We ran PET-OMat-S (machine-learned potential) on WCo7 in Pmm2 (+1.5% biaxial strain in the (100) plane, other dimensions held) and found that its E_strain is 6.840 meV atom⁻¹ and its average in-plane stress (σ_xx + σ_yy)/2 (tensile > 0) is 6.283 GPa.

We ran PET-OMat-S (machine-learned potential) on cuprite (Cu2O) (+1.5% biaxial strain in the (001) plane, other dimensions held) (remark: without LO-TO splitting) and found that its highest phonon wavenumber at q = 0 (without LO–TO splitting) is 591 cm-1. In the lab, unstrained Cu2O (Pn-3m) shows a highest zone-centre phonon of 79 meV (Γ4- (Γ15-) mode).

When Cu2PbGeS4 in I-4 is calculated with DFT (PBEsol) (remark: without LO-TO splitting), the highest phonon wavenumber at q = 0 (without LO–TO splitting) is 343 cm-1.

We ran DFT (PBE) on SiGe in P3m1 (at 2 GPa) and found that its softest optical mode frequency at q = 0 (negative if unstable) is 55.41 cm-1.

When Sr2FeBiO6 in P4/mmm is calculated with HSEsol, the net magnetic moment μ is 0.5 Bohr magnetons per atom.

When HfNbO4 in R-3m is calculated with DFT (PBEsol), the D(E) averaged from about 0.2 eV below to about 0.2 eV above E_F is 0.995 states/eV per atom.

When SnNb3Ge4 in Pmm2 is calculated with MACE-MPA-0 (machine-learned potential), the ΔH_f is 0.2 eV atom⁻¹.

We ran PBE+U on V2O5 in I4/mmm (at 5 GPa) and found that its mean atomic volume is 15 Å³ per atom. As measured, V2O5 (Pmmn) at ambient pressure has a volume of 12.65 Å³/atom (diffraction).